Calculated properties

thiourea (thiocarbamide) phase VI, external pressure of 3 GPa | HISS | computed minimum vertical band gap 4.764 eV | directionally averaged hole effective mass (harmonic mean) 1.448 m₀
ordered Ta1.5Nb1.5W2Mo2 (Amm2, orthorhombic), Amm2 configuration, 50% heteroatomic pairs | SOGGA (remark: doubtful: it includes the strain energy of another functional's geometry) | ΔE relative to the Cmmm configuration 0.801 meV per atom
lead metastannate (I4/mcm, tetragonal) | WC | computed E_gap 1.69 eV; vs measured: PbSnO3 (Fd-3m): band gap = 2.8 eV (powder, UV-vis diffuse reflectance)
ordered MoTaS2.5Te1.5 (P3m1, trigonal) | rSCAN | largest local magnetic moment (spin contribution) 0.404 μ_B
Ta4Co7Ag (R-3m, rhombohedral), -3% strain applied along the [1-100] axis | r²SCAN | net spin moment 0.92 Bohr magnetons per atom
HfCrIr6 (P4/mmm, tetragonal) | r²SCAN | electronic DOS in a window of about ±0.2 eV centered on the Fermi energy 0.679 states/eV per atom | spin polarization around the Fermi energy 32.16 % | largest local magnetic moment (spin contribution) 2.208 μ_B
MgK2SnS4 (P-42m) | OFR2 (remark: doubtful) | directionally averaged hole effective mass (harmonic mean) 1.944 m₀
PdAu2F5 (C2/m, monoclinic) | LDA (remark: doubtful) | electronic DOS in a window of about ±0.2 eV centered on the Fermi energy 0.329 states/eV per atom
HfFeRhIn (P-42m, tetragonal) | LDA (remark: doubtful: it includes the strain energy of another functional's geometry) | ΔE relative to the F-43m configuration -8.663 meV per atom
Sc2AgLi (Cmcm) | r²SCAN | mass density 4.213 g cm⁻³ | average nearest-neighbor distance 2.926 angstrom | lattice constant a 6.777 angstrom | b 9.821 angstrom | length of lattice vector c 4.850 angstrom | average nearest-neighbor distance at the 14-coordinate Li site 3.162 angstrom
ordered Pd5Se0.5S3.5 (P1, triclinic), +1% strain applied along the [010] axis | PBEsol | volume 16.6 Å³/atom
SrPd2Si2 (P4/nmm, tetragonal) | SCAN+rVV10 | electronic DOS in a window of about ±0.2 eV centered on the Fermi energy 0.441 states/eV per atom
MgAt2 (I-42d) | PET-MAD-S 1.6 (machine-learned potential) (remark: doubtful: it relaxed to a cell whose proportions differ from the given one's by over 8%) | bulk elastic modulus 10 GPa
TiAlO3 (Pnma, orthorhombic), +3% equibiaxial strain in (001) | WC | net spin moment 0.20 Bohr magnetons per atom
ordered Mg0.25Zn0.75Se0.5Te0.5 (Cmm2, orthorhombic) | mBJ (remark: doubtful) | extinction coefficient at 589 nm 0.001
LuScTa2O8 (P2, monoclinic), +1.5% (100) biaxial strain, out-of-plane dimension fixed | PBEsol | computed E_gap 3.99 eV